DFT results

Calculations on wurtzite magnesium monosulfide (-0.8% (0001) biaxial strain) with GLLB-SC yield a calculated smallest direct gap of 6.447 eV.

With LDA, we obtain for Ge2 Sb1 Sc1 Te5 [#156] (remark: doubtful) a mean electron effective mass of 0.26 electron masses.

With PBEsol, we obtain for chromium(III) nitride [#139] a volume of 8.5 Å³ per atom. Experimentally, CrN (Fm-3m) has a volume of 8.92 Å³/atom (diffraction).

With r2SCAN, we obtain for As4 In6 P1 Sb1 [#6] a volume of 29.1 Å³ per atom.

With PBE, we obtain for Ca1 Fe1 Nb1 O6 Sr1 [#216] (under an applied pressure of 20 GPa) (remark: doubtful) a density of states within about 0.2 eV of the Fermi level of 0.349 states/eV per atom, a spin polarisation near the Fermi level of -100 % and a largest spin moment on one atom of 0.909 μB.

With PBEsol, we obtain for Mo2 Ta2 W1 [#107] (+0.75% (001) biaxial strain) a volume of 16.3 Å³ per atom.

With PBEsol, we obtain for Bi2 La1 Li3 [#164] a lattice constant a of 4.687 Å, a lattice constant c of 7.456 Å, a density of 6.763 g/cm³, a mean distance to the nearest neighbour of 2.908 Å, a shortest distance from La to its first shell of neighbours of 3.306 Å and a longest distance from La to its first shell of neighbours of 3.784 Å. In the lab, Bi2 La1 Li3 (P-3m1) shows a = 4.701, c = 7.543 Å (200 K, diffraction).

With PET-OMAD-S (machine-learned potential), we obtain for As1 Ga1 In1 P1 [#156] (+2.25% axial strain along [0001] at fixed cross-section) a lowest optical phonon at the zone centre (negative if imaginary) of 53.01 cm⁻¹.

With PBE, we obtain for Hf2 N3 Ti1 [#12] a density of states within about 0.4 eV of the Fermi level of 0.365 states/eV per atom.

With PET-OMat-S (machine-learned potential), we obtain for Hf3 Nb1 O8 [#10] a lowest optical phonon at the zone centre (negative if imaginary) of 70.81 cm⁻¹.

Calculations on SrRuO3 [I4/mcm] with PBEsol yield a density of states within about 0.2 eV of the Fermi level of 0.512 states/eV per atom, a spin polarisation near the Fermi level of -23.15 % and a largest spin moment on one atom of 1.208 μB. Experiment gives SrRuO3 (Pnma) an ordered moment of 1.4 μB (for Ru, neutron powder diffraction).

With PBE, we obtain for rock-salt zinc monoxide [#225] (remark: doubtful) a long-wavelength refractive index (mean over directions) of 2.352. Experiment gives ZnO (wurtzite, P63mc) a refractive index of 2.008 (one of two listed values).

With PBEsol, we obtain for O3 Sn1 Zr2 [#187] a density of states within about 0.2 eV of the Fermi level of 0.516 states/eV per atom.

Calculations on Al1 Ga1 In2 N6 Sc2 [#6] with PBE yield a shortest distance from Sc to its first shell of neighbours of 2.181 Å and a longest distance from Sc to its first shell of neighbours of 2.360 Å.

With TPSS, we obtain for 2H-carborundum a calculated smallest direct gap of 4.141 eV. In experiments on SiC (3C, F-43m), the smallest direct gap is 6.0 eV (298 K).

Calculations on zinc-blende mercury(II) telluride with PBE (remark: doubtful) yield a volume of 36.9 Å³ per atom. Experimentally, it has a volume of 33.70 Å³/atom (diffraction).

Calculations on Fe1 Ni1 Si2 [#4] (under biaxial strain of -4.5% in the (001) plane, other dimensions fixed) with PBE yield a mean distance to the nearest neighbour of 2.243 Å, a shortest distance from Fe to its first shell of neighbours of 2.221 Å and a longest distance from Fe to its first shell of neighbours of 2.781 Å.

With r2SCAN, we obtain for Ca2 La1 N4 Ta1 [#119] (remark: doubtful) a density of states within about 0.2 eV of the Fermi level of 0.019 states/eV per atom.

With PBE+D3(BJ), we obtain for trigonal Se [P3221] (-1.5% uniaxial strain along [1-100]) (remark: without LO-TO splitting) a highest zone-center phonon frequency of 202 cm⁻¹. When unstrained Se (trigonal, P3121) is measured, the highest zone-centre phonon is 237 cm⁻¹ (A1 Raman).

With PET-OMAD-S (machine-learned potential), we obtain for Bi2 I3 P3 Sb2 [#8] a volume of 30.4 Å³ per atom.

Calculations on Cd2 Mg2 Se3 Te1 [#156] with LDA yield a lowest optical phonon at the zone centre (negative if imaginary) of 27.92 cm⁻¹.

With PBE, we obtain for Y2HfTiO7 [Cm] a volume of 12.9 Å³ per atom.

With PBE, we obtain for ordered Hf0.5Ti0.5O2 [#119] (-2% (100) biaxial strain) a lattice constant c of 9.960 Å, a density of 6.335 g/cm³, a mean distance to the nearest neighbour of 1.976 Å, a shortest distance from Hf to its first shell of neighbours of 2.003 Å, a longest distance from Hf to its first shell of neighbours of 2.187 Å and a strain normal to the (100) plane of 1.558 %. When unstrained Hf0.5Ti0.5O2 (Pbcn) is measured, the density is 7.21 g/cm³.

Calculations on Au2PdIn3Sn6 [Cm] with MACE-MPA-0 (machine-learned potential) yield a shear modulus (Hill average) of 7.90 GPa and a Young's modulus (Hill average) of 22.42 GPa.

Calculations on gamma-phosphorus(V) nitride [#44] (-3.6% (001) biaxial strain) with LDA yield a volume of 8.6 Å³ per atom. In experiments on unstrained P3N5 (Imm2), the volume is 9.25 Å³/atom (diffraction).

Calculations on Li1 Na3 S4 Zn2 [#44] (+1.6% [100] uniaxial strain) with MACE-MPA-0 (machine-learned potential) yield an energy relative to the unstrained cell of 1.178 meV/atom and a uniaxial stress, positive in tension of 1.104 GPa.

With PBE+D3(BJ), we obtain for SnSiO4 [C2] (at 4 GPa) a mean electron effective mass of 0.53 electron masses.

Calculations on Ge1 Hg1 Li2 O4 [#20] with PBEsol yield a shear modulus (Hill average) of 22.26 GPa, a Young's modulus (Hill average) of 60.31 GPa, a Poisson's ratio (Hill average) of 0.355, a longitudinal speed of sound in a polycrystal of 4.132 km/s and a transverse speed of sound in a polycrystal of 1.961 km/s.

Calculations on Ag1 Cu2 Sn1 [#225] with PBE yield a calculated band gap of 0.00 eV.

Calculations on Al1 Co2 Cu1 [#123] with PET-OMat-S (machine-learned potential) yield a shear modulus (Hill average) of 73.36 GPa, a Young's modulus (Hill average) of 191.8 GPa and a Poisson's ratio (Hill average) of 0.307.

With CHGNet 0.3.0+D3(BJ) (machine-learned potential), we obtain for SrCaTi2O6 [Cmcm] a volume of 11.6 Å³ per atom.

Calculations on B27 titanium monosilicide (under an applied pressure of 7.5 GPa) with PBEsol yield a density of states within about 0.2 eV of the Fermi level of 0.279 states/eV per atom.